Calculated properties

At the DFT (r2SCAN) level, LiAl(CN2)2(010) surface (Pbcn) shows a surface energy per unit area of 0.62 J/m².
According to DFT (r2SCAN), MgZr2O5 (Cmcm) has a calculated Eg of 4.90 eV.
At the DFT (r2SCAN) level, W3IrB3 (Cmcm) shows a bulk elastic modulus of 353 GPa.
According to hybrid DFT (HSE06), PdPt2P6 (P21/c) has a calculated smallest direct gap of 1.26 eV.
At the perturbation theory (r2SCAN) level, Se8S (C2) shows an electronic dielectric constant supplied to AMSET of 7.6.
According to DFT (r2SCAN), DyNiSn4 (Cmmm) (remark: 4f moments left out) has a net spin moment of 0.00 μ_B/atom.
At the DFT (r2SCAN) level, BaPb4Te5 (Immm) shows an atomic volume of 36.8 Å^3/atom.
At the an optimally tuned hybrid with spin-orbit coupling level, Sb4TeS5 (Pmn21) shows a calculated Eg of 1.51 eV.
At the DD-r2SCANH with spin-orbit coupling level, Be2TeS (I-42d) shows a calculated Eg of 3.31 eV.
According to r2SCAN+rVV10, KVO3 (Pbcm) has a formation enthalpy of -2.57 eV atom⁻¹. As measured, it has a formation enthalpy of -1170 kJ/mol (orthorhombic).
According to DFT (r2SCAN), HfSiO4 (I41/amd) (temperature: 300) has a κL,c(300 K) from DFT (r2SCAN) + phonon BTE of 22.19 W/(m·K). In the lab, it shows a thermal conductivity of 11 W/(m K) (polycrystal, 295 K).
At the optB86b-vdW level, TaSe2 (C2/m) shows an atomic volume of 21.8 Å^3/atom. When TaSe2 (P63/mmc) is measured, the volume is 21.75 Å³/atom (diffraction).